formula	symmetry	case	functional	remark	result	expt.
CoAgGe2	No. 31	1.5 GPa	PBEsol	-	mean density of states in a window of roughly ±0.2 eV centred on E_F 0.393 states/eV per atom	-
Sr3ZrHf2O9	No. 123	(001) plane strained biaxially by +3%, remaining dimensions unchanged	PBEsol	-	mean NN distance 2.259 angstrom; smallest first-neighbour distance of oxygen 2.052 angstrom; longest O–neighbour distance in the first coordination sphere 2.119 angstrom	-
NaVSiO4	Cmcm	-	PBE+U	-	formation energy per atom -2.74 eV/atom	-
Nb3Si4As2	No. 21	-	LDA	-	mean density of states in a window of roughly ±0.2 eV centred on E_F 0.337 states/eV per atom	-
LaYCo4P4	No. 12	(001) biaxial strain, ε = -1%	PBE	-	longest Co–neighbour distance in the first coordination sphere 2.315 angstrom; strain along the (001) plane normal 0.496 %	-
HfSnSe2Te2	-	freestanding sheet	PBE	doubtful	work function 5.15 eV	-
Mg2NiSi2O7	No. 113	-	PBE+U	-	cell parameter a 7.543 angstrom; length of lattice vector c 5.025 angstrom	-
C15 ZrCo2	No. 227	magnetic ordering: ferromagnetic	WC	-	magnetic moment per atom 0.00 μB/atom	-
Cd3ZnS2Se2	No. 6	-	r²SCAN	-	direction-averaged hole mass m_h (harmonic mean) 0.333 m_0	-
Heusler Ru2FeSi	-	-	PBEsol	-	theoretical band gap 0.00 eV	-
SnSi3C4	No. 215	[111] axis strained by +1.6%, remaining dimensions unchanged	PBE	-	electron band mass 0.54 m_0	-
wolframite-type ScTaO4	No. 13	-	PBE	-	volume per atom 11.9 Å³ per atom	-
Al6As5Sb	No. 156	-	PBE	-	cell parameter a 4.111 angstrom; length of lattice vector c 20.17 angstrom; mass density 3.703 g/cc; mean NN distance 2.496 angstrom; smallest first-neighbour distance of arsenic 2.480 angstrom; longest As–neighbour distance in the first coordination sphere 2.506 angstrom	-
ZnGa2S4	I-42m	-	HSE06@PBE	-	theoretical band gap 2.81 eV	-
VFeP2S6	No. 5	(001) plane strained biaxially by +2%, remaining dimensions unchanged	HSE06	-	maximum local spin moment 3.494 μB	-
KLaRu2O6	No. 123	sheared by +3.6% between the [110] and [001] axes	PBEsol	-	mean density of states in a window of roughly ±0.2 eV centred on E_F 0.684 states/eV per atom; spin polarisation near the Fermi level 7.31 %; energy difference ΔE with respect to the unstrained lattice 3.392 meV/atom; τ_shear 2.538 GPa	-
GeCuTe2	No. 123	-	PET-OMat-S (machine-learned potential)	-	elastic tensor component C44 14.60 GPa; Voigt-Reuss-Hill Poisson ratio ν_VRH 0.327; longitudinal acoustic velocity (polycrystalline average) 3.482 km/s; polycrystalline transverse sound velocity 1.764 km/s; Debye temperature from elastic constants 205.0 K	-
TaSi2C3	No. 156	(0001) biaxial strain, ε = +1%	PET-OMat-S (machine-learned potential)	-	energy difference ΔE with respect to the unstrained lattice 3.190 meV/atom; average of the two in-plane principal stresses (tension taken as positive) 4.210 GPa	-
Sr2HfMnO6	No. 123	Pmmm prior to relaxation	PBEsol	-	maximum local spin moment 2.654 μB; energy difference ΔE with respect to the P4/mmm phase 0.00 meV/atom	-
L10 NiCu	-	-	PBEsol	-	lowest q = 0 optical phonon frequency ν_opt (minus sign if imaginary) 200.2 cm^-1	-
SiGe	No. 51	[001] axis strained uniaxially by +2.4%	PBEsol	-	volume per atom 21.7 Å³ per atom	-
Cd2ZnCl6	-	freestanding sheet	HSE06	-	VBM depth below vacuum 8.72 eV	-
SbB7N8	No. 8	[010] axis strained uniaxially by -1.5%	PBE+D3(BJ)	doubtful: the k-mesh, or the interpolation on it, may be too coarse	mean density of states in a window of roughly ±0.4 eV centred on E_F 0.040 states/eV per atom; energy difference ΔE with respect to the unstrained lattice 5.561 meV/atom; uniaxial tensile stress (negative in compression) -10.36 GPa	-
T′-Nd2CuO4	-	(001) biaxial strain, ε = -3%	MACE-MPA-0 (machine-learned potential)	-	energy difference ΔE with respect to the unstrained lattice 26.14 meV/atom; average of the two in-plane principal stresses (tension taken as positive) -10.44 GPa	-
Ga2AlBAs4	P3m1	-	PET-OMAD-S (machine-learned potential)	-	volume per atom 20.4 Å³ per atom	-
willemite-II Si3N4	No. 220	-	PET-OMat-S+D3(BJ) (machine-learned potential)	-	volume per atom 9.6 Å³ per atom	Si3N4 (P63/m): volume = 10.40 Å³/atom (295 K, diffraction)
CoNiSi4	No. 166	-	LDA	doubtful: it includes the strain energy of another functional's geometry	formation energy per atom -0.57 eV/atom	-
AgNbS3	R3c	+2.4% uniaxial strain along [1-100]	MACE-MPA-0+D3(BJ) (machine-learned potential)	-	energy difference ΔE with respect to the unstrained lattice -10.75 meV/atom; uniaxial tensile stress (negative in compression) 1.569 GPa	-
Zr2Cr2WRe	No. 12	with the lattice vectors of Zr2V2WRe	PBEsol	-	mean NN distance 2.748 angstrom; avg. NN distance at the Cr site (6 neighbors) 2.613 angstrom	-
MgTiTa2O8	No. 3	-	HSE06	-	theoretical minimum direct band gap 4.484 eV	-
NaBiPI	R3m	-	PBEsol	doubtful	electron band mass 0.28 m_0	-
CdZn5OTe5	No. 156	-	PBEsol	-	volume per atom 26.1 Å³ per atom	-